First-principles data

monoclinic Hf$_{15}$CdSi$_{16}$ [Cm] by r2SCAN -> V/N 17 Å^3/atom
orthorhombic Pd$_{4}$Cu$_{5}$ [Immm] by r2SCAN -> V/N 13 Å^3/atom
tetragonal Ni$_{2}$MnGa [I4/mmm] by r2SCAN -> V/N 12 Å^3/atom
Y5Hf3N8 [R-3m] by r²SCAN+rVV10 -> V/N 13 Å^3/atom
AgGa5Se4S4 [P-42m] by r2SCAN -> V/N 23 Å^3/atom
orthorhombic Li$_{2}$CdGeSe$_{4}$ [Pmn2$_{1}$] by r²SCAN+rVV10 -> V/N 24 Å^3/atom
K3AuTe [Cmcm] by r2SCAN -> V/N 40 Å^3/atom
Ti3GaO [Cmcm] by r2SCAN -> V/N 13 Å^3/atom
cubic Zn$_{26}$InS$_{27}$ [F$\bar{4}$3m] by r²SCANh -> V/N 20 Å^3/atom
cubic SrCa$_{7}$Ce$_{8}$Re$_{8}$H$_{48}$ [F$\bar{4}$3m] by r2SCAN -> V/N 11 Å^3/atom
orthorhombic Ti$_{3}$ON [Imm2] by LDA -> V/N 11 Å^3/atom
trigonal SrBi$_{2}$O$_{6}$ [P$\bar{3}$1m] by HSEsol -> V/N 16 Å^3/atom [experimental value: volume 15.77 Å³/atom (diffraction)]
AsSeS5 [P1] by r²SCAN+rVV10 -> V/N 28 Å^3/atom
tetragonal NaCuIn$_{2}$S$_{4}$ [I$\bar{4}$] by HSE06 -> V/N 24 Å^3/atom
triclinic ZnNi$_{3}$B$_{4}$O$_{10}$ [P1] by r²SCAN+U -> V/N 9 Å^3/atom
orthorhombic BaCu$_{2}$Te$_{2}$ [Pnma] by r²SCAN+rVV10 -> V/N 25 Å^3/atom